Simulation summary

Formula	Space group	observed	Method	Result
Sc2PCl2	P-3m1	-	rev-vdW-DF2	magnetic moment 0.00 μB per atom
Ca1 In1	Pm-3m	-	r2SCAN meta-GGA	volume 28.3 Å³ per atom
K2TeOF4	Cmcm	volume 17.95 Å³/atom (diffraction)	r²SCAN+rVV10	volume 16.8 Å³ per atom
Na3 O3 P1 S1	R3c	-	r²SCAN+rVV10	volume 14.6 Å³ per atom
Ga1 Ge2 Y3	Cmcm	-	DFT (PBE)	spin polarisation of the current, negative for the minority spin 0.0 %; ratio of the highest to the lowest plasma frequency 2.58
F6 Li1 Rb2 Sc1	P4/mmm	-	r2SCAN meta-GGA	volume 14.7 Å³ per atom
half-Heusler PrNiBi	-	-	r²SCAN+rVV10	formation energy -0.73 eV per atom
Hg7 K2	P-3m1	-	linear response in PBEsol	electron-phonon coupling λ 0.74